Computed values

Compound; Space group; Case; Theory; Remark; Result; observed
TaB; Fm3̄m, #225; -; MS1; -; mean atomic volume 12 Å³/atom; TaB (Cmcm): volume 11.21 Å³/atom (diffraction)
high-pressure clinoenstatite (MgSiO₃); C2/c, #15; -1% biaxial strain in the (100) plane; mBEEF; -; "E_onset (α = 10 μm⁻¹) 7.650 eV; reflectance at 589 nm 5.866 %; n(589 nm) 1.639; k at 589 nm 0.000; n(193 nm) 1.827; k at 193 nm 0.017"; unstrained MgSiO3 (clinoenstatite): refractive index 1.66 (at 589 nm, single value)
Sc₂Rh₄ZnSn; R3̄m, #166; -; DFT-PBEsol; -; mean atomic volume 15 Å³/atom; -
SnPt₄S₃Se₇; P3m1, #156; -; rev-vdW-DF2; -; mean atomic volume 21 Å³/atom; -
Sc₂Ag₂Cu₂CdIn; P4̄m2, #115; -; PET-MAD-S 1.6 (machine-learned potential); without LO-TO splitting; top zone-centre optical mode 212 cm^-1; -
Fe₇Pt; P4/mmm, #123; -; DFT-PBEsol; -; mean atomic volume 12 Å³/atom; -
Si₅C₂Sn₃; Cm, #8; -; SevenNet-0 (machine-learned potential); without LO-TO splitting; top zone-centre optical mode 905 cm^-1; -
Co₂NiSi₂; P3m1, #156; on the lattice of Pd2NiSi2; OFR2; -; net magnetization 0.3 μB per atom; -
NbSeSH; R3m; -3% uniaxial strain along [11-20]; r2SCAN+D3(BJ); -; mean atomic volume 16 Å³/atom; -
B₂PSb; P3m1, #156; -; DFT-r2SCAN; -; mean atomic volume 15 Å³/atom; -
TiNiAgAl; F4̄3m, #216; -; vdW-DF3-opt1; -; mean atomic volume 14 Å³/atom; -
SrSbVO₅; P1̄, #2; -2% biaxial strain in the (100) plane; SevenNet-0 (machine-learned potential); -; "strain energy per atom 2.397 meV per atom; direction-averaged in-plane stress σip (positive for tension) -1.238 GPa"; -
Y2NiZnO6; C2/m; -; PET-OMat-S (machine-learned potential); -; lowest zone-center optical phonon frequency (negative if imaginary) 56.13 cm^-1; -
Mn2CoSn3; Cmmm; -; DFT-r2SCAN; -; "density of electronic states g(E) within roughly 0.2 eV on either side of the Fermi level 0.573 states/eV per atom; DOS spin polarization near EF -11.04 %; max. atomic spin moment ms 3.470 Bohr magnetons"; -
Pb₅S₂SeTe₂; I4mm, #107; at 1.5 GPa; DFT-r2SCAN; -; electron effective mass 0.64 m_e; -
MoWPt₄; C2/m, #12; -; EAM (force field); -; "Voigt–Reuss–Hill shear modulus 22.40 GPa; Young's modulus (Voigt–Reuss–Hill average) 64.82 GPa; Poisson's ratio (Voigt–Reuss–Hill average) 0.447; speed of sound (longitudinal, polycrystalline) 3.530 km s⁻¹; polycrystalline transverse sound velocity 1.097 km s⁻¹; Debye temperature derived from elastic moduli 148.4 K"; -
Sc₂PtCoGa₄; Amm2, #38; -; MACE-MPA-0 (machine-learned potential); -; bulk modulus B0 113 GPa; -
Cu₄Hg₂SnGeS₈; Amm2, #38; -; DFT-HSE06; -; calculated band-gap energy 0.9 eV; -
Ta₂TiSi₃C₆; P3m1, #156; +3% biaxial strain in the (11-20) plane, other dimensions held; HSEsol; -; "strain energy per atom 32.62 meV per atom; direction-averaged in-plane stress σip (positive for tension) 13.98 GPa"; -
PtS; P4₂/mmc, #131; +1.5% biaxial strain in the (001) plane, other dimensions held; DFT (LDA); doubtful: the gap is so narrow that the bands may be inverted; electron effective mass 1.00 m_e; -
Ba₂Cu₃O₅; Immm, #71; -; OFR2; -; density of electronic states g(E) within roughly 0.2 eV on either side of the Fermi level 0.302 states/eV per atom; -
1T-Gd₂CCl₂; -; -; HISS; -; net magnetization 2.8 μB per atom; -
RbSbSeTe; R3m, #160; -; DFT-PBEsol; -; formation energy -0.6 eV/atom; -
Mg₄Zn₃O₇; R3m, #160; -; DFT-r2SCAN; -; calculated band-gap energy 3.0 eV; -